DFT results

| formula | symmetry | system | theory | remark | result | experiment |
|---|---|---|---|---|---|---|
| Mg2PbSnS4 | P2/m | neutral Mg vacancy (site 2 of 2), 32-atom cell | mBJ | - | calculated widest gap near the Fermi level 0.674 eV; calculated gap between filled and empty levels 0.674 eV | - |
| rutile germanium dioxide | No. 136 | selenium dopant on a germanium site (Se_Ge), 6.25% Se substitution | HISS | - | calculated widest gap near the Fermi level 3.943 eV; calculated gap between filled and empty levels 3.943 eV | undoped GeO2 (rutile, P42/mnm): band gap = 4.68 eV |
| LaYAl2O6 | No. 44 | neutral aluminum vacancy (V_Al), calculated in a cell of 40 atoms | vdW-DF-cx | - | calculated widest gap near the Fermi level 3.894 eV; calculated gap between filled and empty levels 0.000 eV | - |
| ZrTiGe2O8 | No. 8 | neutral germanium vacancy (V_Ge) (6-fold site), calculated in a cell of 36 atoms | LDA+U | - | calculated widest gap near the Fermi level 1.651 eV; calculated gap between filled and empty levels 0.000 eV | - |
| BaLa2O4 | No. 63 | - | WC | - | calculated widest gap near the Fermi level 2.522 eV; calculated gap between filled and empty levels 2.522 eV | - |
| Zr6O11 | Pmm2 | Nb substituting for Zr (site 3 of 6), 16.7% Nb | HSE06 hybrid DFT | - | calculated widest gap near the Fermi level 2.747 eV; calculated gap between filled and empty levels 0.332 eV; net spin moment of the cell 1 μB; largest spin moment on one atom 0.607 μB | - |
| Zn2GeSiN4 | No. 121 | - | PBEsol+D3(BJ) | - | calculated widest gap near the Fermi level 1.933 eV; calculated gap between filled and empty levels 1.933 eV | - |
| TaIrCoAl | No. 160 | - | HSE06 hybrid DFT | - | calculated widest gap near the Fermi level 1.066 eV; calculated gap between filled and empty levels 1.066 eV; largest spin moment on one atom 1.823 μB | - |
| Cs4SSe | No. 166 | neutral cesium vacancy (V_Cs) (10-fold site), calculated in a cell of 24 atoms | DFT-LDA | - | calculated widest gap near the Fermi level 1.696 eV; calculated gap between filled and empty levels 0.000 eV | - |
| Ga8Te3Se5 | No. 156 | - | HSE06+D3(BJ) | - | calculated widest gap near the Fermi level 1.093 eV; calculated gap between filled and empty levels 1.093 eV | - |
| Ga5As3Se3 | No. 25 | - | HLE16 | - | calculated widest gap near the Fermi level 0.790 eV; calculated gap between filled and empty levels 0.790 eV | Ga2.5As1.5Se1.5 (alloy, sphalerite, F-43m): band gap = 1.6 eV (conductivity and Hall vs temperature) |
| Rb2Cu2TiS4 | No. 132 | vanadium dopant on a titanium site, 1/4 substitution | r²SCANh | doubtful | calculated widest gap near the Fermi level 1.286 eV | undoped Rb2Cu2TiS4 (P42/mcm): band gap = 2.19 eV (optical absorption) |